Simulation summary

formula  symmetry  method  result  experiment
vacancy-ordered double perovskite Cs2TeBr6  Fm-3m  r2SCANh  lattice constant a 11.057 Å  a = 10.916 Å (single crystal, 293 K, single-crystal X-ray diffraction)
CsPbI2Br  Pnma  MS2  lattice constant a 8.965 Å; lattice constant b 11.667 Å; lattice constant c 8.670 Å  -
GdCd4O(BO3)3  Cm  vdW-DF3-opt2  lattice constant a 7.937 Å; lattice constant b 15.729 Å; lattice constant c 3.531 Å; cell angle β 99.88 degrees  -
Ba3ThSe7  Imm2  SCAN  lattice constant a 5.841 Å; lattice constant b 12.555 Å; lattice constant c 9.581 Å  -
TlPbI3  Cmcm  revPBE  lattice constant a 4.798 Å; lattice constant b 16.089 Å; lattice constant c 12.254 Å  a = 4.625, b = 14.885, c = 11.857 Å (diffraction, on the paper's own axes)
blue gold (AuIn2)  -  vdW-DF3-opt2  lattice constant a 6.626 Å  a = 6.51 Å (CaF2 type)
HfB2O5  P21/c  vdW-DF2  lattice constant a 4.474 Å; lattice constant b 7.039 Å; lattice constant c 9.135 Å; cell angle β 90.75 degrees  a = 4.384, b = 6.905, c = 8.973 Å (X-ray diffraction, on the paper's own axes)
rhombohedral KIO3  R3m  PBE  lattice constant a 6.297 Å; lattice constant c 8.329 Å  -